Within LDA+U, Mg<sub>6</sub>TiO<sub>8</sub> (space group #225) is found to have a calculated band gap of 4.02 eV.

Within HSE06+D3(BJ), TiNBr (space group #166) (ε = -3% along [11-20], all other strain components zero) is found to have a lowest optical phonon frequency at Γ (imaginary shown as negative) of 88.78 1/cm.

Within HISS+SOC, Cd4PbS3Te2 (space group R3m) is found to have a calculated direct band gap of 0.979 eV and a hole effective mass m<sub>h</sub>* harmonically averaged over directions of 0.292 m₀.

MgHfIrAl (space group #216) was studied in WC, where its calculated direct band gap equals 1.331 eV.

Li<sub>2</sub>TiTeO<sub>6</sub> (space group #225) was studied in HSE06 hybrid DFT, where its average volume per atom equals 11.0 Å³/atom.

Experimentally, AgAlTe2 (I-42d) at ambient pressure has a band gap of 2.27 eV (300 K, room-temperature measurement quoted from Tell et al.). AgAlTe2 (space group I-42d) (at 4 GPa) was studied in MN12-SX, where its calculated band gap equals 2.46 eV.

Within AM05, B2 MgLa is found to have an electronic density of states near the Fermi level (within about 0.2 eV) of 0.970 states/eV per atom and a mean Fermi velocity ⟨v<sub>F</sub>⟩ of 3.872 10⁵ m/s.

Within PET-MAD-S 1.6 (machine-learned potential), HfMoGe<sub>2</sub> (space group #166) is found to have a lowest optical phonon frequency at Γ (imaginary shown as negative) of 115.0 1/cm.